## 2H-tungsten(IV) selenide (#194), (0001)-plane biaxial strain: -3%
GW (G0W0 from PBE) results
theoretical minimum direct energy gap: 1.991 eV
expt.: WSe2 (P63/mmc): smallest direct gap 1.69 eV (as the energy of the A exciton, extrapolated to 0 K, by reflectance contrast spectroscopy, on a flake 20 nm thick)

## LuInPF (R3m), on the lattice of LuAgPF
GGA-PBE results
theoretical minimum direct energy gap: 0.676 eV

## BiPTe2 (#156), using the BiAsTe2 cell parameters
r2SCAN+rVV10 results
remark: doubtful: the gap is so narrow that the bands may be crossed or inverted
theoretical minimum direct energy gap: 0.037 eV

## Ge2Bi2Te5 (R3m), +2.25% biaxial strain in the (0001) plane, other dimensions held
rev-vdW-DF2 results
theoretical minimum direct energy gap: 0.309 eV

## C (R-3)
HSEsol results
theoretical minimum direct energy gap: 6.061 eV
expt.: C (diamond, Fd-3m): smallest direct gap 7.12 eV (onset of direct absorption, natural diamond, optical absorption)

## 3C-germanium carbide
GW (G0W0 from PBEsol) results
theoretical minimum direct energy gap: 4.400 eV

## CdZn3S2Se2 (#35)
HSE results
theoretical minimum direct energy gap: 2.264 eV

## rock-salt CsCl (Fm-3m), at 6 GPa
r²SCAN results
theoretical minimum direct energy gap: 5.162 eV
expt.: CsCl (Pm-3m) at ambient pressure: band gap 8.3 eV

## mercury zinc tin phosphide HgZn2Sn3P6 (#115), (001)-plane biaxial strain: +1.5%
HSE results
theoretical minimum direct energy gap: 0.676 eV

## thortveitite-type magnesium diarsenate, -1% uniaxial strain parallel to [100]
HSE06@PBE results
theoretical minimum direct energy gap: 4.936 eV

## Cd2Sn2S3Se (Cm), at 4 GPa
optB88-vdW results
remark: doubtful: the gap is so narrow that the bands may be crossed or inverted
theoretical minimum direct energy gap: 0.576 eV

## rubidium bismuth arsenide Rb6BiAs (#123), 6 GPa
PBE+D3 results
theoretical minimum direct energy gap: 1.084 eV

## Ga4Al4NP7 (Cm), +1.2% shear strain between [001] and [010]
HSE06@PBE results
theoretical minimum direct energy gap: 0.904 eV

## Ge2SSe, atomically thin sheet
DFT-LDA results
theoretical minimum direct energy gap: 1.058 eV

## delafossite copper indium oxide, (11-20)-plane biaxial strain: +1.5%
GGA-PBE results
remark: doubtful: the gap is so narrow that the bands may be crossed or inverted
theoretical minimum direct energy gap: 0.398 eV

## Li16Ta2N8O (#148), (0001)-plane biaxial strain: +1.5%
GGA-PBE results
theoretical minimum direct energy gap: 3.451 eV

## Ge2CO6 (C2), +0.8% biaxial strain in the (001) plane
HSE06@PBE results
theoretical minimum direct energy gap: 5.750 eV

## HfTiGe2O8 (I-4m2), on the lattice of HfSnGe2O8
DFT-LDA results
theoretical minimum direct energy gap: 2.617 eV

## hexagonal LiO (P63/mmc), +0.75% biaxial strain in the (0001) plane
GW (G0W0 from PBE) results
theoretical minimum direct energy gap: 5.348 eV
expt.: unstrained LiO (P63/mmc): optical gap 3.0 eV (powder, 295 K, UV/Vis diffuse reflectance)

## cubic lead(II) zirconate (#221), Pmmm initial structure
GGA-PBEsol results
theoretical minimum direct energy gap: 2.328 eV

## CaGaGeH (#156)
WC results
theoretical minimum direct energy gap: 0.657 eV

## InGa3TeSe3 (#156)
r2SCAN+D4 results
theoretical minimum direct energy gap: 0.761 eV

## SnBi4Te7 (P-3m1), +1.5% biaxial strain in the (0001) plane
HSE06@PBE results
remark: doubtful: the step to a band edge, which was taken from another method's bands, may not hold here
theoretical minimum direct energy gap: 0.457 eV

## tantalum rhenium sulfide TaReS4, atomically thin sheet
GGA-PBE results
theoretical minimum direct energy gap: 1.607 eV